DFT results

| Formula | Case | Method | Calculated smallest direct gap [eV] | experimental value |
|---|---|---|---|---|
| zinc-blende BN | at 4 GPa | GW (G₀W₀@PBE) | 11.11 | BN (hexagonal (h-BN), P63/mmc): smallest direct gap 6.4 eV (film, 300 K, photocurrent spectroscopy) |